DFT results

Within DFT-LDA, AsSeCl (P3m1) is found to have a computed smallest direct gap of 1.044 eV.
When unstrained MgSiO3 (enstatite, Pbca) is measured, the band gap is 8.8 eV (300 K, normal-incidence specular reflectance). Within LDA (VWN), akimotoite (MgSiO3) (R-3) (+6.75% shear strain between [11-20] and [0001]) is found to have a computed smallest direct gap of 6.247 eV.
Within optB88-vdW, lunar caustic (R3c) is found to have a computed smallest direct gap of 1.693 eV.
Within DD-r2SCANH, BaHSBr (P6₃mc) (cell parameters taken from BaHSI) is found to have a computed smallest direct gap of 6.554 eV.
Within GW (G₀W₀@r2SCAN), Mg₂STe (R3̄m) is found to have a computed smallest direct gap of 2.401 eV.
When BaIBr (Pnma) is measured, the optical gap is 5.3 eV (78 K). Within HSE06 hybrid DFT, barium bromide iodide (Pnma) is found to have a computed smallest direct gap of 4.501 eV.
BeLi2Br4 (I-42m) was studied in M06-SX, where its computed smallest direct gap equals 6.570 eV.
Within GW (G₀W₀@PBEsol), MgSc₂HfO₆ (R3̄) is found to have a computed smallest direct gap of 7.016 eV.
Al₃InPAsSb₂ (Amm2) (cell parameters taken from Al₃GaPAsSb₂) was studied in HSE06 hybrid DFT, where its computed smallest direct gap equals 1.206 eV.
ThOsH₆ (R3̄m) (external pressure of 6 GPa) was studied in HSE06 hybrid DFT, where its computed smallest direct gap equals 3.713 eV.
AlTe (R-3m) was studied in HSE06+D3(BJ), where its computed smallest direct gap equals 2.256 eV.
Within r2SCAN+D3(BJ), YInSc2Al2N6 (Cm) (+4.5% shear strain between [001] and [010]) is found to have a computed smallest direct gap of 1.936 eV.
Experiment gives Al0.5In0.5N (alloy, wurtzite, P63mc) an optical gap of 2.56 eV (film, sputtered on sapphire, degenerate n-type 10^20-10^21 cm-3, Burstein-Moss shifted). InAlN₂ (Pmn2₁) (uniaxial strain ∥ [010]: +1.6%) was studied in DD-r2SCANH, where its computed smallest direct gap equals 2.432 eV.
Within DSH, CaYCuS₃ (C2/m) is found to have a computed smallest direct gap of 2.311 eV.
Within DD-RSH-CAM, Ba₃CaSe₄ (P4/mmm) is found to have a computed smallest direct gap of 3.393 eV.
SnCd4Se5 (I-4) (+1% biaxial strain in the (001) plane) was studied in B3LYP, where its computed smallest direct gap equals 2.499 eV.
GaAl₄N₅ (Immm) was studied in vdW-DF-C09, where its computed smallest direct gap equals 3.387 eV.
Hf₂TiS₆ (P3̄m1) was studied in DFT-LDA, where its computed smallest direct gap equals 0.409 eV.
rhombohedral perovskite potassium metaniobate (under uniaxial strain of +4.5% in the [112̄0] direction, other dimensions fixed) was studied in DFT (PBEsol), where its computed smallest direct gap equals 3.176 eV.
Within HSE06 hybrid DFT, distrontium diphosphate (C2/m) (+2.25% [001]/[010] shear strain) is found to have a computed smallest direct gap of 7.014 eV.
Within DFT (PBEsol), CdSiN₂ (I4̄2d) is found to have a computed smallest direct gap of 2.309 eV.
Within rVV10, titanium nitride bromide (R3̄m) (cell parameters taken from ZrNBr) is found to have a computed smallest direct gap of 1.199 eV.
Within HSE06+D3(BJ), W₃MoS₅Se₃ (P3m1) (uniaxial strain ∥ [112̄0]: +0.8%) is found to have a computed smallest direct gap of 1.680 eV, an energy relative to the unstrained cell of 0.866 meV/atom and a uniaxial stress, positive in tension of 1.961 GPa.
SnPb₃S₃Se (R3m) was studied in MN15-L (remark: doubtful: the gap is so narrow that the bands may be crossed or inverted), where its computed smallest direct gap equals 0.137 eV.
Within HSE06 hybrid DFT, Ca₂SrCl₆ (P6̄2m) is found to have a computed smallest direct gap of 6.132 eV.
Experimentally, MgGa2Se4 (R-3m) has a band gap of 2.2 eV (290 K, optical absorption). magnesium gallium selenide (R3̄m) was studied in HSE06+D3, where its computed smallest direct gap equals 1.317 eV.
Experimentally, AgAlSe2 (I-42d) has a band gap of 2.55 eV (chalcopyrite). chalcopyrite silver aluminium diselenide (I4̄2d) was studied in evGW@r2SCAN, where its computed smallest direct gap equals 2.751 eV.
Within HLE17, InAsS4 (I-4) is found to have a computed smallest direct gap of 2.554 eV.
Experiment gives BN (hexagonal (layered), P63/mmc) a smallest direct gap of 6.42 eV (film, 300 K, photocurrent excitation spectroscopy). Within DFT-LDA, boron nitride (Fmm2) is found to have a computed smallest direct gap of 4.395 eV.
Within r2SCAN meta-GGA, CdAs₂PbO₆ (R3) (cell parameters taken from CdSb₂PbO₆) is found to have a computed smallest direct gap of 1.361 eV.
Ga₂AlB₂N₅ (Imm2) (external pressure of 6 GPa) was studied in HISS, where its computed smallest direct gap equals 4.985 eV.
SrSnV₂O₈ (P3̄m1) (biaxially strained by -4.5% in the (112̄0) plane) was studied in HSE06 hybrid DFT, where its computed smallest direct gap equals 4.988 eV.